monoclinic InScY2N4 in P2/m was studied in r2SCAN, where its volume equals 13.4 Å³/atom.
tetragonal Ni5PdFeMn in P4/mmm was studied in PBEsol (remark: doubtful), where its formation energy equals 0.07 eV/atom.
Co2ZrSi2 in I4/mmm (-1% biaxial strain in the (110) plane) was studied in PBE, where its lattice constant a equals 3.735 Å, its lattice constant c equals 9.578 Å, its density equals 6.596 g/cm³, its mean distance to the nearest neighbour equals 2.361 Å, its shortest distance from Co to its first shell of neighbours equals 2.234 Å and its longest distance from Co to its first shell of neighbours equals 2.234 Å.
SiGeN2O in P21 was studied in PBEsol (remark: doubtful), where its hole mass (harmonic mean over directions) equals 1.974 m_e.
Within PBEsol, hexagonal TiSnO2 in P-6 is found to have a formation energy of -1.96 eV/atom.
monoclinic Nb2Sr3S7 in C2/m was studied in PET-OMat-S (machine-learned potential), where its volume equals 24.0 Å³/atom.
Within PBE, tetragonal SnTiSr2O6 in P4/mmm is found to have a computed band gap of 1.92 eV.
orthorhombic TaAlO4 in Cmmm was studied in r2SCAN0, where its computed smallest direct gap equals 4.511 eV.
Within WC, Sn4GeSi7 in Cm is found to have a computed band gap of 0.00 eV.
Within PET-MAD-S 1.6 (machine-learned potential), rhombohedral In5PAs4 in R3m is found to have a formation energy of -0.38 eV/atom.
Within r2SCAN, monoclinic TaTiC2 in P2/m (-1.5% [001] uniaxial strain) is found to have a volume of 10.6 Å³/atom.
A sheet of SnS2 was studied in PET-MAD-S 1.6 (machine-learned potential) (remark: without LO-TO splitting), where its highest zone-center phonon equals 367 cm-1.
cubic BN in F-43m (at a pressure of 4.5 GPa) was studied in PBE, where its computed smallest direct gap equals 8.834 eV. Experimentally, BN (hexagonal (layered), P63/mmc) has a smallest direct gap of 6.42 eV (film, 300 K, photocurrent excitation spectroscopy).
monoclinic Ni2PdPtGe4 in Pm (+2.4% (001) biaxial strain, out-of-plane dimension fixed) was studied in PBEsol, where its density of states within about 0.2 eV of the Fermi level equals 0.282 states/eV per atom, its energy relative to the unstrained cell equals 16.75 meV/atom and its mean in-plane stress, positive in tension equals 7.417 GPa.
Within LDA, CsNbS3 in Pm-3m is found to have a volume of 22.6 Å³/atom.
Li2SrTa2O7 in I4/mmm was studied in HSE03, where its computed band gap equals 3.39 eV. Experiment gives it a band gap of 3.9 eV (powder, diffuse reflectance).